Computed values

We ran G0W0 from r2SCAN (with r2SCAN's spin-orbit coupling added) on C2 La1 Li1 N4 (P2<sub>1</sub>/m, #11) and found that its minimum vertical band gap from one-shot GW with spin-orbit coupling is 5.28 eV and its smallest vertical gap minus band gap by single-shot GW including spin-orbit effects is 0.21 eV. We ran r2SCAN+U on Dy2 O5 V1 (P2<sub>1</sub>/c, #14) (remark: 4f levels left out) and found that its calculated minimum direct band gap is 1.43 eV and its calculated band gap including spin-orbit coupling is 1.42 eV. When LiIn3Sb2Te2 (P-4m2) is calculated with HSE, the calculated minimum direct band gap is 0.92 eV. When a (20-1) slab of Hf1 N5 Zr5 (C2/m, #12) is calculated with r²SCAN, the E<sub>surf</sub> is 1.6 J/m2. We ran r²SCAN on Bi1 Mg2 O6 V1 (Cmcm, #63) and found that its net spin moment is 0.0 μB/atom. We ran AMSET without the carriers' screening of phonons (r2SCAN's bands fitted to HSE06's, with spin-orbit coupling) on wurtzite CdTe (P63mc) and found that its μ<sub>n</sub> at 600 K from AMSET is 235 cm²/Vs, its n-type PF_max at 600 K calculated with AMSET is 4.5 μW/(cm K²), its AMSET thermopower at n = 10¹⁹ cm⁻³ and T = 600 K is -130 μV K⁻¹, its maximum figure of merit zT under electron doping at 600 K using an assumed lattice thermal conductivity is 0.23, its electron mobility μ<sub>e</sub> at 600 K along the second-highest-mobility axis (AMSET) is 223 cm²/Vs and its inverse electron lifetime due to polar phonons in the impurity-free crystal at 600 K is 61.3 per ps. We ran r²SCAN on BaInSn (P63/mmc) and found that its D<sub>calc</sub> is 5.87 g/cm^3, its signed distance to the hull of all other phases (positive above) is -27 meV/atom, its E<sub>coh</sub> is 3.27 eV per atom and its D(E<sub>F</sub>) is 0.21 per eV per atom. When CsNiFeF6 (Imma) is calculated with HSE, the Λ at κ<sub>cum</sub>/κ<sub>L</sub> = 0.5 (HSE06 phonon BTE, 300 K) is 1.5 nm and the 4ph share of the total scattering rate of heat-carrying phonons at 300 K (HSE06 phonon BTE) is 22.3 %. We ran r²SCAN on Co2 La9 Pb3 (P-3m1, #164) and found that its median-to-maximum ratio of the plasma frequencies along the three principal axes is 0.76, its planar-surface α<sub>s</sub> is 44 %, its visible light transmittance of a film 200 nm thick is 0.00 %, its −Re(ε)/Im(ε) at a wavelength of 555 nm is 0.00, its reflectance (555 nm) is 47 % and its reflectance difference between polarizations at 555 nm is 0 points. We ran r²SCAN on LiHfON (P4/mmm) and found that its D<sub>calc</sub> is 8.74 g/cm^3, its signed distance to the hull of all other phases (positive above) is 36 meV/atom and its E<sub>coh</sub> is 6.25 eV per atom. We ran PBEsol, quasi-harmonic to first order on chalcopyrite copper aluminum telluride and found that its average linear thermal expansion coefficient at 300 K (PBEsol) is 7.6 ×10⁻⁶ K⁻¹, its PBEsol mean coefficient of linear thermal expansion (CLTE) between 300 and 1000 K is 8.2 ×10⁻⁶ K⁻¹, its GGA-PBEsol mean Grüneisen coefficient at 300 K is 0.90 and its thermal pressure coefficient αK_T at 300 K (PBEsol) is 1.30 MPa/K. In experiments on CuAlTe2 (I-42d), the linear thermal expansion coefficient is 9.13 10⁻⁶/K (chalcopyrite, powder, 298 K, average over directions, (2a+c)/3, X-ray diffraction). We ran r²SCAN on the (0001) surface of Ge2Te3 (P-31m) and found that its E<sub>surf</sub> is 0.1 J/m2. When Ba3 Bi2 O9 Te1 (P-3c1, #165) is calculated with r2SCAN+rVV10, the average volume per atom is 16 Å^3/atom. In the lab, it shows a volume of 16.41 Å³/atom (diffraction). When LaWBO6 (P21) (gap: G0W0) is calculated with r2SCAN with the gap of G0W0 from r2SCAN, with independent particles, the highest principal refractive index n<sub>max</sub> (λ → ∞) is 1.90 and the oscillator energy in the single-oscillator model of refractive index dispersion is 11.0 eV. We ran r²SCAN on N4 Ti5 (C2/m, #12) and found that its D<sub>calc</sub> is 5.19 g/cm^3, its E<sub>coh</sub> is 6.53 eV per atom and its D(E<sub>F</sub>) is 0.501 per eV per atom. We ran Boltzmann equation in r2SCAN on Al1 Co3 Mg2 S8 (R-3m, #166) and found that its proportion of κ<sub>L</sub> due to wave-like phonon tunnelling at 300 K (Boltzmann equation, r2SCAN) is 1.49 %, its anisotropy factor κ<sub>lat</sub>(max)/κ<sub>lat</sub>(min) at T = 300 K from the BTE with the r2SCAN meta-GGA is 1.08, its lowest directional κ<sub>L</sub> at 300 K (r2SCAN, phonon BTE) is 17.30 W/(m K), its mean phonon Γ/ω at 300 K (r2SCAN BTE) is 0.51 % and its Tr(κ<sub>L</sub>)/3 (r2SCAN, T = 300 K) is 18.3 W/(m K).